Calculated properties

Task: estimate the LDA (VWN) result for TaWCo3Ni3 (Amm2).
Answer: density of states within about 0.2 eV of the Fermi energy 0.521 states/eV per atom

Q: What does CHGNet 0.3.0 (machine-learned potential) give for AlAuB4 (P6/mmm) (at 12 GPa)?
A: The mean atomic volume is 9.3 Å3/atom.

In experiments on unstrained SnO2 (P42/mnm), the band gap is 3.5 eV (approximate).
Task: estimate the TM result for SnO2 (tin dioxide) (C2/m) (in the unit cell of PbO2).
Answer: calculated lowest direct band-gap energy E_dir 0.564 eV

Q: What does DFT (r2SCAN) give for Zr2NbCo2 (Immm)?
A: The ΔEf is -0.16 eV atom⁻¹.

Task: estimate the DFT (LDA) result for CaIr2In2 (I4/mmm) (initial symmetry I4/mmm) (remark: doubtful: it includes the strain energy of another functional's geometry).
Answer: ΔEf -0.22 eV atom⁻¹

Task: estimate the WC result for Sc5Ag4Al (P4/mmm) (remark: doubtful: the average over energy may be far from the value at the Fermi level itself, and can even change the other way).
Answer: density of states within about 0.2 eV of the Fermi energy 0.777 states/eV per atom

Task: estimate the DFT (PBEsol) result for IrRh2Pt12 (I4/m).
Answer: mean atomic volume 14.7 Å3/atom

Q: What does r²SCAN0 give for KAg3ZrSe2S2 (Cmm2) (+3% biaxial strain in the (001) plane, other dimensions held)?
A: The calculated band gap is 2.99 eV.

Q: What does PET-OMat-S (machine-learned potential) give for Ag2SbGaTe4 (C2)?
A: The ΔEf is -0.13 eV atom⁻¹.

Task: estimate the WC result for FeIr4In3 (P4/mmm) (in the unit cell of FeIr4Al3).
Answer: magnetic moment 0.49 μB per atom

In the lab, PdTe (P63/mmc) shows a volume of 21.17 Å³/atom (diffraction).
Task: estimate the r²SCAN-L result for PdTe (palladium monotelluride) (Fm-3m).
Answer: mean atomic volume 21.9 Å3/atom

Q: What does hybrid DFT (HSE06) give for W3Mo3Ni2 (P4mm)?
A: The density of states within about 0.2 eV of the Fermi energy is 0.630 states/eV per atom, the G_VRH is 85.96 GPa, the polycrystalline Young's modulus (Hill) is 233.9 GPa, the elastic constant C11 is 324.8 GPa, the elastic constant C12 is 262.2 GPa and the elastic constant C13 is 253.4 GPa.